PtCoO2 (R-3m)
functional: PBEsol
lattice parameter a: 2.807 Å
c lattice constant: 17.73 Å
crystal density: 11.77 g/cm³
⟨d_NN⟩: 1.912 Å
smallest interatomic separation: 1.887 Å
measured: a = 2.823, c = 17.808 Å (delafossite, hexagonal setting, powder XRD)

Mg2Cd2S2TeSe (Pm)
functional: HSE06
remark: doubtful: it includes the strain energy of another functional's geometry
ΔE_mix vs. Pm Cd4S2TeSe and Pm Mg4S2TeSe: 0.642 meV atom⁻¹

FeIn2S4 (iron indium sulfide) (Fd-3m)
functional: MS2
remark: doubtful: it includes the strain energy of another functional's geometry
formation energy per atom: -0.53 eV atom⁻¹

BiSb3Te6 (Cm), neutral Bi_Te (next to 2 Sb), 30-atom cell
functional: PBE+D3(BJ)
mean radial shift ⟨Δr⟩ of the defect's first neighbours (negative if inward): -0.022 Å
maximum atomic displacement in the host lattice: 0.253 Å

CaPd2As2 (I4/mmm)
functional: PBEsol
mean atomic volume: 18.6 Å^3/atom

LaYO3 (lanthanum yttrium oxide) (P3m1), neutral V_O (4-fold site), 30-atom cell, from the pure elements
functional: PBEsol
E_f: 6.70 eV

TeO2 (tellurium dioxide), thin film exposing the (001) face, about 9 Å thick, with Se for the outermost Te
functional: PBEsol
electron affinity (EA): 3.81 eV

Co4AlSiO8 (F-43m)
functional: r²SCAN
DOS near E_F (about ±0.4 eV): 0.413 states/eV per atom
spin polarization ratio near the Fermi energy: -99.95 %
maximum spin magnetic moment on a single atom: 2.789 Bohr magnetons

cubic potassium hexafluorosilicate(110) slab (Fm-3m), 8.6 Å film
functional: r²SCAN
γ_surf: 0.23 J/m^2

TlInP2(11-20) slab (R3m), 4.3 Å film
functional: PBE
valence band maximum below the vacuum level: 5.27 eV

Ca3AsBr3 (Pm-3m)
functional: PET-OMat-S (machine-learned potential)
formation energy per atom: -1.87 eV atom⁻¹

Fe3NiAsP (Pmn21)
functional: PBEsol
magnetization M: 0.66 μ_B/atom